{"formula": "CdNiS2", "sg": "Fd-3m", "xc": "PET-OMat-S (machine-learned potential)", "shear modulus (Hill average) [GPa]": 31.37, "Young's modulus (Hill average) [GPa]": 83.12, "elastic constant C11 [GPa]": 146.2, "elastic constant C12 [GPa]": 45.54, "elastic constant C44 [GPa]": 22.63}
{"formula": "Sr2ZrSnO6", "sg": "P4/m", "xc": "MACE-MPA-0+D3(BJ) (machine-learned potential)", "shear modulus (Hill average) [GPa]": 86.43, "Young's modulus (Hill average) [GPa]": 216.7, "elastic constant C11 [GPa]": 233.6, "elastic constant C12 [GPa]": 93.72, "elastic constant C13 [GPa]": 90.89, "elastic constant C33 [GPa]": 310.9}
{"formula": "C", "sg": "Fd-3m", "xc": "DFT (PBEsol)", "shear modulus (Hill average) [GPa]": 526.0, "Young's modulus (Hill average) [GPa]": 1136, "energy relative to the R-3 structure [meV/atom]": -796.0, "Poisson's ratio (Hill average)": 0.080, "Vickers hardness (empirical estimate) [GPa]": 79.43, "lab value": "shear modulus 535 GPa (diamond, Voigt-Reuss-Hill average), Young's modulus 1000 GPa (diamond, 298 K), Poisson's ratio 0.07 (diamond, indenter), Knoop hardness 7000 kgf/mm² (diamond, 298 K)"}
{"formula": "HfTi4N5", "sg": "I4/m", "xc": "PET-OMat-S (machine-learned potential)", "shear modulus (Hill average) [GPa]": 145.6, "Young's modulus (Hill average) [GPa]": 368.9, "elastic constant C11 [GPa]": 485.0, "elastic constant C12 [GPa]": 155.1, "elastic constant C13 [GPa]": 142.0, "elastic constant C33 [GPa]": 526.6, "lab value": "Ti0.8Hf0.2N (alloy, Fm-3m): Young's modulus 447 GPa (film, Berkovich nanoindentation)"}
{"formula": "Mn2Ni3Au3", "sg": "P-4m2", "xc": "MACE-MPA-0 (machine-learned potential)", "shear modulus (Hill average) [GPa]": 52.38, "Young's modulus (Hill average) [GPa]": 140.5, "elastic constant C11 [GPa]": 183.3, "elastic constant C12 [GPa]": 140.7, "elastic constant C13 [GPa]": 120.4, "elastic constant C33 [GPa]": 200.8}
{"formula": "WMo2N3", "sg": "P-6m2", "xc": "PET-MAD-S 1.6 (machine-learned potential)", "shear modulus (Hill average) [GPa]": 173.8, "Young's modulus (Hill average) [GPa]": 438.4, "elastic constant C11 [GPa]": 470.8, "elastic constant C12 [GPa]": 204.6, "elastic constant C13 [GPa]": 210.1, "elastic constant C33 [GPa]": 575.5}
{"formula": "Ag5Ti2F13", "sg": "C2/m", "xc": "PET-MAD-S 1.6 (machine-learned potential)", "shear modulus (Hill average) [GPa]": 15.72, "Young's modulus (Hill average) [GPa]": 43.48}
{"formula": "YMnAl", "sg": "P4/nmm", "xc": "PET-OMat-S (machine-learned potential)", "shear modulus (Hill average) [GPa]": 29.91, "Young's modulus (Hill average) [GPa]": 77.41, "elastic constant C11 [GPa]": 105.9, "elastic constant C12 [GPa]": 31.22, "elastic constant C13 [GPa]": 48.44, "elastic constant C33 [GPa]": 96.04}
{"formula": "HgBe2STe2", "sg": "P3m1", "xc": "PET-OMat-S (machine-learned potential)", "shear modulus (Hill average) [GPa]": 16.28, "Young's modulus (Hill average) [GPa]": 43.94, "elastic constant C11 [GPa]": 56.48, "elastic constant C12 [GPa]": 36.69, "elastic constant C13 [GPa]": 38.76, "elastic constant C33 [GPa]": 122.7}
{"formula": "Al5BAs6", "sg": "P3m1", "xc": "DFT (PBEsol)", "shear modulus (Hill average) [GPa]": 39.80, "Young's modulus (Hill average) [GPa]": 101.8, "elastic constant C11 [GPa]": 129.1, "elastic constant C12 [GPa]": 51.00, "elastic constant C13 [GPa]": 39.35, "elastic constant C33 [GPa]": 173.3}
{"formula": "hexagonal diamond elemental silicon", "sg": "P63/mmc", "xc": "r2SCAN meta-GGA", "shear modulus (Hill average) [GPa]": 67.32, "Young's modulus (Hill average) [GPa]": 164.0, "elastic constant C11 [GPa]": 197.9, "elastic constant C12 [GPa]": 54.15, "elastic constant C13 [GPa]": 35.58, "lab value": "Si (Fd-3m): shear modulus 64.1 GPa, Young's modulus 170 GPa"}
{"formula": "MnCr2O4", "sg": "I41md", "xc": "PET-OMat-S (machine-learned potential)", "remark": "doubtful", "shear modulus (Hill average) [GPa]": 67.40, "Young's modulus (Hill average) [GPa]": 177.7, "Poisson's ratio (Hill average)": 0.318, "longitudinal speed of sound in a polycrystal [km/s]": 7.373, "transverse speed of sound in a polycrystal [km/s]": 3.809, "elastic Debye temperature [K]": 564.4}